Computed values

With DFT-PBEsol, we obtain for NiPtCo (110) in I4mm (9.3 Å thin film) a net spin moment of 0.95 Bohr magnetons per atom.
With DFT-PBEsol, we obtain for the (010) surface of NbWMo in Fmm2 (4.5 Å film) a surface formation energy of 2.98 J/m².
Experimentally, SnS (Pnma) has a shear modulus of 23.11 GPa (polycrystal, 97% dense, ultrasonic speeds), a Young's modulus of 39.6 GPa (ultrasonic pulse echo) and a Poisson's ratio of 0.251 (polycrystal, 97% dense, ultrasonic longitudinal and transverse speeds). Calculations on rock-salt SnS in Fm-3m with DFT (LDA) yield an arithmetic mean of the Voigt and Reuss shear moduli of 34.11 GPa, a Young's modulus E in the Hill approximation of 87.67 GPa, an elastic stiffness coefficient c11 of 167.0 GPa, an elastic stiffness coefficient c12 of 18.41 GPa, an elastic stiffness coefficient c44 of 19.03 GPa and a Voigt-Reuss-Hill Poisson ratio ν_VRH of 0.285.
Calculations on WNb in Cmmm with DFT-PBE yield a density of states N(E) averaged over approximately E_F ± 0.2 eV of 0.586 states/eV per atom and a Fermi-surface average of v_F of 7.819 10⁵ m/s.
Calculations on a neutral Te-site vacancy (site 2 of 4) in HfGeTe4 in Cmc21 (supercell size: 36 atoms, reference: pure elements) with PBE+D3(BJ) (remark: doubtful) yield a defect formation enthalpy ΔH_f of 0.76 eV.
Calculations on BiSbTe3 in Cm with PBE+D3 (remark: doubtful: it includes the strain energy of another functional's geometry) yield an E_f of -0.18 eV atom⁻¹.
Calculations on TaGaO4 (110) in I41/amd (6.8 Å thin film) with r²SCAN+D3(BJ)+SOC (remark: doubtful: it includes the strain energy of another functional's geometry) yield a surface formation energy of 1.25 J/m².
With DFT-PBEsol, we obtain for 4H-Au in P63/mmc a density of states N(E) averaged over approximately E_F ± 0.2 eV of 0.293 states/eV per atom and a Fermi-surface average of v_F of 13.01 10⁵ m/s.
With DFT-PBE, we obtain for rhombohedral Al4C3 (11-20) (8.3 Å thin film) a calculated E_g^dir of 1.168 eV.
With DFT (LDA), we obtain for VSi2 (001) in Fddd (6.2 Å thin film) a mean nearest-neighbour distance of 2.452 Å, a height difference between the highest and lowest nuclei in the film of 4.306 Å and a closest atom–atom distance of 2.401 Å.
With DFT (r2SCAN), we obtain for AlBNP (11-20) in P3m1 (6.3 Å thin film) an IP of 5.43 eV.
With DFT-PBEsol, we obtain for BiNaS2 (11-20) in R-3m (8.0 Å thin film) an electron affinity (EA) of 2.99 eV.
With DFT (r2SCAN), we obtain for a sheet of Ta2PdS6 a work function Φ of 5.61 eV.
With DFT-PBE, we obtain for Cu3AgO2 in R-3m (remark: doubtful: the cell and its end members may not have kept one structure) an excess enthalpy over a mechanical mixture of Pn-3m Cu2O and Pn-3m Ag2O of -31.72 meV/atom.
Calculations on Nb3Ta3CP5 in R32 with DFT (LDA) (remark: doubtful: it includes the strain energy of another functional's geometry) yield an excess enthalpy over a mechanical mixture of P-6m2 TaNbC2 and P-6m2 TaNbP2 of 52.06 meV/atom.
With PET-OMat-S (machine-learned potential), we obtain for a neutral Ti-site vacancy in Ti2LaKO6 in P4/mmm (supercell size: 40 atoms, reference: pure elements) a defect formation enthalpy ΔH_f of 14.13 eV.
Calculations on SnPbTe2 (110) in P4/mmm (12.7 Å thin film) with DFT-PBEsol yield an IP of 4.20 eV.
With DFT-PBEsol, we obtain for a neutral Fe-site vacancy in L12 Fe3Ge (simulation box of 32 atoms) an avg. 1NN radial relaxation around the defect (+ outward, − inward) of -0.034 Å and a largest host-atom relaxation distance of 0.053 Å.
With DFT (LDA), we obtain for the (0001) surface of β-Si3N4 in P63/m (4.4 Å film) an IP of 6.12 eV.
With hybrid DFT (HSE06), we obtain for ScKO2 (11-20) in R-3m (6.4 Å thin film) an electron affinity (EA) of 1.05 eV.
Calculations on a sheet of W4Te3S5 with DFT (r2SCAN) yield a calculated band gap E_g of 0.00 eV.
With DFT-PBEsol, we obtain for NiCo (001) in Pmmn (12.8 Å thin film) a work function Φ of 4.35 eV.
Calculations on the (001) surface of EuS in Fm-3m (5.7 Å film) with DFT-PBEsol yield a largest single-site spin moment (m_max) of 6.597 μ_B.
Calculations on a (110) film of TlNa (approx. thickness 8 Å, Cd instead of the outermost Na) with DFT-PBE yield a density of states N(E) averaged over approximately E_F ± 0.2 eV of 0.649 states/eV per atom.
Calculations on AuCo (110) in P4/mmm (5.9 Å thin film) with DFT-PBE yield a mean nearest-neighbour distance of 2.671 Å, a height difference between the highest and lowest nuclei in the film of 4.097 Å and a closest atom–atom distance of 2.627 Å.
With DFT (LDA), we obtain for NbTaAsP in Imm2 a density of states N(E) averaged over approximately E_F ± 0.2 eV of 0.142 states/eV per atom.
Calculations on Al2GaInS6 (010) in Cm (7.4 Å thin film) with HSE06@PBE yield an electron affinity (EA) of 4.39 eV.
Calculations on a neutral interstitial O atom in Ti8C5 in R-3m (supercell size: 26 atoms, reference: pure elements) with DFT-PBE yield a defect formation enthalpy ΔH_f of -5.58 eV.
With HSEsol, we obtain for Sc3Li2NaN3Cl3 (010) in Cm (10.0 Å thin film) a calculated band gap E_g of 3.46 eV.
With PBE0@PBE, we obtain for ZnCdTe2 (11-20) in R3m (4.5 Å thin film) an IP of 6.30 eV.
With DFT-PBEsol, we obtain for AlB2-type HfB2 a density of states N(E) averaged over approximately E_F ± 0.2 eV of 0.096 states/eV per atom.
Calculations on a neutral W-site vacancy (site 2 of 2) in W3MoS8 in Imm2 (supercell size: 24 atoms, reference: pure elements) with MACE-MPA-0+D3(BJ) (machine-learned potential) yield a defect formation enthalpy ΔH_f of 4.79 eV.